1. Pd<sub>2</sub>Ni<sub>4</sub>FeMn in #115: PET-OMat-S (machine-learned potential) lowest ω<sub>opt</sub>(Γ) (< 0 if imaginary) 112.8 cm⁻¹
2. Ru<sub>2</sub>NbTi in #123: MACE-MPA-0 (machine-learned potential) lowest ω<sub>opt</sub>(Γ) (< 0 if imaginary) 106.7 cm⁻¹
3. Pd<sub>3</sub>Pt<sub>3</sub>Fe<sub>2</sub> in #99: SevenNet-l3i5 (machine-learned potential) lowest ω<sub>opt</sub>(Γ) (< 0 if imaginary) 66.34 cm⁻¹
4. AuCu3-type YSn3 in Pm-3m, -2.4% uniaxial strain along [111]: optB88-vdW lowest ω<sub>opt</sub>(Γ) (< 0 if imaginary) 66.67 cm⁻¹
5. Mg<sub>2</sub>SrCO in #156, under biaxial strain of -1.6% in the (10-10) plane: SevenNet-0 (machine-learned potential) lowest ω<sub>opt</sub>(Γ) (< 0 if imaginary) 130.6 cm⁻¹
6. GaTlSeTe in #160: PET-OMAD-S+D3(BJ) (machine-learned potential) lowest ω<sub>opt</sub>(Γ) (< 0 if imaginary) 35.90 cm⁻¹
7. ZnGeNAs in #156: DFT-PBE lowest ω<sub>opt</sub>(Γ) (< 0 if imaginary) 29.20 cm⁻¹
8. antifluorite Li<sub>2</sub>O, under biaxial strain of +1.6% in the (111) plane: DFT-PBEsol lowest ω<sub>opt</sub>(Γ) (< 0 if imaginary) 418.5 cm⁻¹, average high-frequency dielectric constant 2.963; vs lab value: unstrained Li2O (Fm-3m): electronic permittivity 2.68 (infrared reflectivity)
9. 2H-SiC in #186, under biaxial strain of -0.75% in the (0001) plane: DFT (r2SCAN) lowest ω<sub>opt</sub>(Γ) (< 0 if imaginary) 271.3 cm⁻¹
10. Ni<sub>9</sub>PtCo<sub>2</sub> in #123: PET-OMat-S (machine-learned potential) lowest ω<sub>opt</sub>(Γ) (< 0 if imaginary) 93.38 cm⁻¹
11. C in #166, under biaxial strain of +1.6% in the (0001) plane: rev-vdW-DF2 lowest ω<sub>opt</sub>(Γ) (< 0 if imaginary) 15.31 cm⁻¹
12. wurtzite ZnS in P63mc: DFT-PBEsol lowest ω<sub>opt</sub>(Γ) (< 0 if imaginary) 69.09 cm⁻¹, average high-frequency dielectric constant 6.021, long-wavelength index of refraction (isotropic average) 2.454, optical anisotropy Δn (n<sub>e</sub> − n<sub>o</sub>) 0.026; vs lab value: ZnS (phase not stated): electronic permittivity 5.07 (square of refractive index, labelled sodium D line), refractive index 2.356 (Ag-activated); ZnS (wurtzite, P63mc): size of the birefringence 0.004 (single crystal, at 1400 nm)
13. beta-InSe in P63/mmc, +0.5% biaxial strain in the (0001) plane: MACE-MPA-0+D3(BJ) (machine-learned potential) lowest ω<sub>opt</sub>(Γ) (< 0 if imaginary) 16.57 cm⁻¹
14. cuprite (Cu<sub>2</sub>O), under biaxial strain of +3% in the (001) plane: DFT-PBE lowest ω<sub>opt</sub>(Γ) (< 0 if imaginary) 61.76 cm⁻¹
15. NbSSe, nanosheet: GFN1-xTB (tight binding) lowest ω<sub>opt</sub>(Γ) (< 0 if imaginary) 138.9 cm⁻¹
16. CuAu-ordered GaP<sub>0.5</sub>As<sub>0.5</sub> in #115: DFT-PBEsol lowest ω<sub>opt</sub>(Γ) (< 0 if imaginary) 85.13 cm⁻¹